Q: What does DFT (PBEsol) give for HfN (P63/mmc)?
A: The heat of formation is -1.92 eV per atom.
As measured, HfN (Fm-3m) has a formation enthalpy of -373.6 kJ/mol, or -1.936 eV/atom (298.15 K).

Task: estimate the MACE-MPA-0 (machine-learned potential) result for Ti3Ta3Al2C4 (P3m1).
Answer: arithmetic mean of the Voigt and Reuss shear moduli 135.0 GPa, isotropic Young's modulus in the Voigt–Reuss–Hill (VRH) scheme 333.1 GPa, elastic stiffness constant C<sub>11</sub> 396.9 GPa, elastic stiffness constant C<sub>12</sub> 122.1 GPa, elastic stiffness constant C<sub>13</sub> 122.3 GPa and elastic stiffness constant C<sub>33</sub> 350.3 GPa

Q: What does PBE+D3(BJ) give for a sheet of Se<sub>4</sub>SnTi (C2/m) (1 layer thick)?
A: The vacuum work function is 5.72 eV.

Task: estimate the DFT (PBE) result for the (010) ordered In<sub>0.25</sub>Ga<sub>0.75</sub>As surface (Cm) (10.2 Å thick).
Answer: ionisation energy 5.01 eV

Q: What does r2SCAN meta-GGA give for AgCuLi<sub>2</sub>S<sub>2</sub> (P-4m2)?
A: The volume is 16.1 Å³/atom.

Task: estimate the r2SCAN meta-GGA result for the (11-20) 1H-AlCaSi surface (4.2 Å thick).
Answer: electronic density of states near the Fermi level (within about 0.2 eV) 1.056 states/eV per atom

Q: What does DFT (PBE) give for a neutral silver vacancy defect (site 2 of 2) in ordered AgIn<sub>0.5</sub>Ga<sub>0.5</sub>S<sub>2</sub> (I-4) (pure-element reservoirs, 32-atom supercell)?
A: The formation energy E<sub>f</sub> is 1.09 eV.

Q: What does WC give for the (10-10) surface of Al6As5P (P31m) (6.0 Å film)?
A: The electron affinity is 4.39 eV.

Task: estimate the r2SCAN+rVV10 result for SrPt5 (P6/mmm).
Answer: electronic density of states near the Fermi level (within about 0.4 eV) 0.608 states/eV per atom

Q: What does DFT (PBE) give for the (001) alpha-cristobalite-like CO<sub>2</sub> surface (8.5 Å thick)?
A: The mean NN distance is 1.332 Å, the slab thickness between the outermost nuclei is 8.529 Å and the minimum nearest-neighbour distance is 1.185 Å.

Q: What does DFT (PBEsol) give for ordered Ga<sub>0.5</sub>Al<sub>0.5</sub>As (Pmn2<sub>1</sub>)?
A: The volume is 22.8 Å³/atom.

Task: estimate the DFT (PBEsol) result for a barium atom occupying a lanthanum lattice site in LaMnSi<sub>2</sub> (Cmcm) (-1% biaxial strain in the (010) plane, 1/8 doping).
Answer: electronic density of states near the Fermi level (within about 0.4 eV) 0.511 states/eV per atom, DOS spin polarization near E<sub>F</sub> -17.76 %, total magnetic moment per cell 14.54 μ_B and highest spin moment of any atom 1.837 μ_B

Q: What does DFT (PBEsol) give for ordered Sc<sub>0.5</sub>Al<sub>0.5</sub>HfZrN (P3m1)?
A: The volume is 16.7 Å³/atom.

Task: estimate the DFT-LDA result for the (100) C54-Si<sub>2</sub>Ti surface (6.0 Å thick).
Answer: electronic density of states near the Fermi level (within about 0.2 eV) 0.736 states/eV per atom

Q: What does PBE+D3(BJ) give for a sheet of Mo4STe7 (Pm) (2 layers)?
A: The mean NN distance is 2.664 Å, the z<sub>max</sub> − z<sub>min</sub> of the atomic positions is 23.71 Å and the mean interlayer spacing ⟨d⟩ is 13.23 Å.

Task: estimate the DFT-LDA result for ordered K<sub>0.5</sub>Na<sub>2.5</sub>Sb (P3m1).
Answer: volume 29.6 Å³/atom

Q: What does DFT (PBE) give for wurtzite AlAs (P63mc)?
A: The calculated bandgap is 1.69 eV.
When AlAs (F-43m) is measured, the band gap is 2.16 eV.

Task: estimate the MACE-MPA-0+D3(BJ) (machine-learned potential) result for AlAs<sub>3</sub>B<sub>3</sub>Ga<sub>2</sub>N<sub>3</sub> (P-62m).
Answer: heat of formation 0.00 eV per atom

Q: What does r2SCAN meta-GGA give for the (110) surface of RuNiCu (I4mm) (5.5 Å film)?
A: The electronic density of states near the Fermi level (within about 0.2 eV) is 1.423 states/eV per atom.

Task: estimate the DFT (PBEsol) result for Co<sub>2</sub>MoTa (Pmmm).
Answer: electronic density of states near the Fermi level (within about 0.2 eV) 0.905 states/eV per atom and mean carrier speed at the Fermi energy 4.115 10⁵ m/s

Q: What does DFT (PBEsol) give for AlInO<sub>3</sub> (R3c)?
A: The hole conductivity effective mass (directional harmonic mean) is 2.688 m0, the arithmetic mean of the Voigt and Reuss shear moduli is 101.8 GPa, the isotropic Young's modulus in the Voigt–Reuss–Hill (VRH) scheme is 257.2 GPa, the elastic stiffness constant C<sub>11</sub> is 376.0 GPa, the elastic stiffness constant C<sub>12</sub> is 155.3 GPa and the elastic stiffness constant C<sub>13</sub> is 92.38 GPa.

Task: estimate the DFT (PBE) result for a sheet of Pb<sub>3</sub>Se<sub>2</sub>SnTe<sub>2</sub>.
Answer: mean NN distance 2.900 Å, z<sub>max</sub> − z<sub>min</sub> of the atomic positions 3.123 Å, lattice parameter along the a axis 4.546 Å, lattice constant b 9.014 Å and mean bond length at the Te site for 3-fold coordination 3.121 Å

Q: What does DFT (PBEsol) give for the (100) AlAs<sub>2</sub>Ga<sub>2</sub>Sb surface (Imm2) (8.4 Å thick)?
A: The calculated bandgap is 0.68 eV.

Task: estimate the PW91 result for a bismuth atom occupying a titanium lattice site (site 1 of 2) in ordered Hf<sub>0.25</sub>Ti<sub>0.75</sub>N (Cmmm) (1 out of 12).
Answer: electronic density of states near the Fermi level (within about 0.4 eV) 0.428 states/eV per atom